Simulation summary

B3LYP run on Tl3AsS3 (R3m), +4.5% shear strain between [0001] and [11-20] finished: calculated smallest direct gap = 1.848 eV
HSE06@PBE run on 4H-zinc monosulfide, +1.6% (101̄0) biaxial strain, out-of-plane dimension fixed finished: calculated smallest direct gap = 3.240 eV [measured: unstrained ZnS (4H, P63mc): band gap 3.85 eV]
PBE0@PBE run on gallium(III) antimonide, under an applied pressure of 3 GPa finished: calculated smallest direct gap = 1.816 eV [measured: GaSb (zinc blende, F-43m) at ambient pressure: band gap 0.81 eV (0 K, low-temperature photoluminescence)]
GGA-PBE run on ZnMgPI, atomically thin sheet finished: calculated smallest direct gap = 1.098 eV